ZrNbSb [I4/mmm] was studied in r²SCAN, where its formation energy equals -0.63 eV per atom. ordered Al₂SnTe₀.₅S₀.₅ [I4̄] was studied in r²SCAN (remark: doubtful), where its average electron effective mass equals 0.17 m_0. ordered Mg₀.₂₅Hg₀.₇₅S₀.₅Te₀.₅ [Amm2] was studied in GGA-PBEsol, where its atomic volume equals 29.2 Å³/atom. Within MACE-MPA-0 (machine-learned potential), Y₂Mn₃RuSi₄ [C222] is found to have an atomic volume of 16.2 Å³/atom. Within SCAN0, Ca₆Se₅ [C2/m] is found to have a calculated bandgap of 1.77 eV. Within GGA-PBEsol, KLiCdS₂ [I4̄m2] is found to have a lowest optical phonon frequency at Γ (imaginary shown as negative) of 58.73 cm⁻¹, a mean high-frequency relative permittivity of 4.635 and an orientationally averaged refractive index in the long-wavelength limit of 2.153. Y3NiIn2Al3 [P-62m] was studied in optB86b-vdW (remark: doubtful: it includes the strain energy of another functional's geometry), where its formation energy equals -0.57 eV per atom. Pb₂TeCl₂ [P3̄m1] was studied in HSEsol, where its calculated direct gap E_g,dir equals 1.974 eV. Within HSE, WSnO₄ [Pnna] ((100)-plane biaxial strain: +1.5%) is found to have a lattice parameter a of 5.611 Å, a length of lattice vector b of 11.88 Å, a unit-cell edge length c of 5.106 Å, a mass per unit volume of 7.155 g/cc, a ⟨d_NN⟩ of 1.886 Å and a shortest center-to-vertex distance in the Sn coordination polyhedron of 2.198 Å. When WSnO4 (Pnna) is measured, a = 5.627, b = 11.649, c = 4.997 Å (diffraction, on the paper's own axes). Within r²SCAN, Ca2Cu2Ge2C [C2/m] is found to have a mass per unit volume of 4.953 g/cc, a ⟨d_NN⟩ of 2.234 Å, a lattice parameter a of 10.74 Å, a length of lattice vector b of 4.084 Å, a unit-cell edge length c of 7.003 Å and an angle β between the conventional lattice vectors a and c of 127.3 deg. AuGaSe₂ [I4̄2d] was studied in optB88-vdW, where its formation energy equals -0.29 eV per atom. Within GGA-PBEsol, AgGaBr₄ [C2] is found to have a calculated bandgap of 2.65 eV. Ca₂LaYZn₂ [Pm] was studied in GGA-PBEsol (remark: doubtful: it relaxed to a cell whose proportions differ from the given one's by over 8%), where its density of states within about 0.4 eV of the Fermi energy equals 0.992 states/eV per atom, its maximum zone-centre vibrational frequency of the computational cell equals 194.2 cm⁻¹ and its energy of mixing ΔE_mix (reference states: CaLaZn and CaYZn, both in space group I4mm) equals 11.50 meV/atom. Within TM, TiGe [Cmcm] is found to have an atomic volume of 15.7 Å³/atom. Within r²SCAN, BaZnSnSi₂ [I4̄m2] is found to have a phonon contribution to the basal-plane electrical resistivity at 300 K of 29.18 μΩ cm, a ρ_c (phonon-limited, 300 K) of 439.6 μΩ cm, a dimensionless electron–phonon coupling λ_el-ph of 0.894 and a mean free path l_e of conduction electrons at 300 K of 5.053 nm. Within GGA-PBEsol, Sc₃NiCu₂ [P4/mmm] is found to have a basal-plane ρλ of 8.217 10⁻¹⁶ Ω m², a ρ_0λ along c of 10.66 10⁻¹⁶ Ω m², a ν (Hill average) of 0.314, a polycrystalline longitudinal sound velocity of 5.465 km s⁻¹, a transverse wave speed c_T in a polycrystalline solid of 2.847 km s⁻¹ and a θ_D from elastic constants of 375.8 K. Within optB88-vdW, ScMoV₄ [F4̄3m] (remark: doubtful: the average over energy may be far from the value at the Fermi level itself, and can even change the other way) is found to have a density of states within about 0.2 eV of the Fermi energy of 1.859 states/eV per atom. Pd2Au [I4/mmm] was studied in EAM (force field) (remark: without LO-TO splitting), where its highest phonon wavenumber at q = 0 (without LO–TO splitting) equals 169 cm⁻¹. Mg₄HgZnTe₆ [P3m1] was studied in PBEsol+D3, where its average electron effective mass equals 0.09 m_0. Within GGA-PBEsol, high-pressure delta-V₂O₅ is found to have an atomic volume of 10.1 Å³/atom. In experiments on V2O5 (Pmmn), the volume is 12.91 Å³/atom (diffraction). V₅Si [Cmmm] was studied in GGA-PBEsol, where its polycrystalline longitudinal sound velocity equals 6.841 km s⁻¹, its transverse wave speed c_T in a polycrystalline solid equals 3.196 km s⁻¹ and its θ_D from elastic constants equals 458.4 K. Within r²SCAN, ScIr₂Ga₂ [I4/mmm] is found to have a formation energy of -0.63 eV per atom. Within r2SCAN+D3(BJ), MgRh₅ [P6̄2m] ((0001)-plane biaxial strain: +2%) is found to have an atomic volume of 14.2 Å³/atom. BaCuSn [P6₃/mmc] was studied in vdW-DF-C09, where its atomic volume equals 29.1 Å³/atom.